CaPd2As2 (space group I4/mmm)
functional: PET-OMat-S (machine-learned potential)
V/N: 19 Å³/atom

cubic CsBr (space group Fm-3m, No. 225), keeping the CsI lattice
functional: LDA
mean electronic dielectric constant ε_∞: 2.523
isotropically averaged refractive index n(λ → ∞): 1.589
birefringence (n_e − n_o): 0.000
lab value: unstrained CsBr (Pm-3m): electronic permittivity = 2.78, refractive index = 1.663 (at 10600 nm)

filled skutterudite LaRu4P12, uniaxial strain ε = +1% along [001]
functional: PET-MAD-S 1.6 (machine-learned potential)
V/N: 16 Å³/atom

hexagonal Ti12Zn2TlSn (space group P-6m2, No. 187)
functional: r²SCAN
mean density of states in a window of roughly ±0.4 eV centred on E_F: 1.059 states/eV per atom

trigonal SnPbSi (space group P3m1, No. 156)
functional: PBEsol
mean density of states in a window of roughly ±0.2 eV centred on E_F: 0.286 states/eV per atom

monoclinic Ge2BiSb3Te8 (space group Cm, No. 8), uniaxial strain ε = -1.5% along [010]
functional: PBEsol
strain energy: 0.625 meV/atom
σ_uniaxial (tensile > 0): -0.456 GPa

cubic Ga3Zn (space group Pm-3m, No. 221), keeping the Au3Zn lattice
functional: SevenNet-l3i5 (machine-learned potential)
lowest optical phonon frequency at Γ (imaginary shown as negative): 46.11 cm⁻¹

trigonal ordered Cd0.25Hg0.25Zn0.5S (space group P3m1, No. 156)
functional: Stillinger-Weber (force field)
Hill-averaged shear modulus G_H: 32.62 GPa
E_VRH: 86.49 GPa
C11: 133.9 GPa
C12: 59.41 GPa
C13: 56.36 GPa
C33: 132.2 GPa

rock salt ScAs (space group Fm-3m, No. 225)
functional: MS2
V/N: 20 Å³/atom
lab value: volume = 20.39 Å³/atom (diffraction)

trigonal LiMo3S6 (space group P-3m1, No. 164), 4.5 GPa
functional: PBEsol
calculated band gap: 0.0 eV

trigonal Ga2AlAs3 (space group P3m1, No. 156), biaxial ε_∥ = +2.4%, (0001) plane
functional: GFN1-xTB (tight binding)
strain energy: 10.03 meV/atom
average of the two in-plane principal stresses (tension taken as positive): 2.740 GPa

ordered PbS0.5Se0.5, ultrathin sheet
functional: SevenNet-l3i5 (machine-learned potential)
remark: without LO-TO splitting
maximum zone-center phonon frequency (no LO-TO splitting): 230 cm⁻¹

orthorhombic NaMgPO3 (space group Cmcm, No. 63)
functional: PBEsol
formation energy from the elements: -1.7 eV/atom

α-MoB2 (space group P6/mmm)
functional: rVV10
remark: doubtful: it includes the strain energy of another functional's geometry
total energy with respect to the P63/mmc structure: 154.0 meV/atom

h-TiAl2, (001)-plane biaxial strain: -3.6%, cell clamped out of plane
functional: PBE
mean density of states in a window of roughly ±0.2 eV centred on E_F: 0.404 states/eV per atom
strain energy: 36.90 meV/atom
average of the two in-plane principal stresses (tension taken as positive): -11.22 GPa

cubic NiSi2 (space group Fm-3m, No. 225), uniaxial strain ε = +3.6% along [001]
functional: PBEsol
remark: without LO-TO splitting
maximum zone-center phonon frequency (no LO-TO splitting): 342 cm⁻¹

hexagonal MoSSe (space group P-6m2, No. 187), biaxial ε_∥ = -0.8%, (0001) plane
functional: PBE+D3(BJ)
strain energy: 2.053 meV/atom
average of the two in-plane principal stresses (tension taken as positive): -2.076 GPa

trigonal Ga5AlN6 (space group P3m1, No. 156), biaxial ε_∥ = -1.5%, (0001) plane
functional: HSE06@PBE
calculated direct band gap: 3.539 eV

monoclinic BiSb3Se2Te4 (space group Pm, No. 6)
functional: PBE+D3(BJ)
V/N: 30 Å³/atom

orthorhombic Cs2CrS2 (space group Ibam, No. 72)
functional: PBE
net magnetization: 0.8 μB/atom

Li5TaO5 (space group C2/m)
functional: PBEsol
calculated direct band gap: 3.775 eV

HfSi3C2Ge2 (space group P3m1), at 12 GPa
functional: PBE
mean density of states in a window of roughly ±0.2 eV centred on E_F: 0.416 states/eV per atom

LaTaO4 (space group P2/c), -0.5% uniaxial strain along [001]
functional: r²SCAN
remark: without LO-TO splitting
maximum zone-center phonon frequency (no LO-TO splitting): 793 cm⁻¹
lab value: unstrained LaTaO4 (P21/c): highest zone-centre phonon = 832 cm⁻¹ (polycrystal, 97.5% dense, infrared reflectivity fit)

cubic MnZn (space group Pm-3m, No. 221)
functional: PBE
net magnetization: 1.5 μB/atom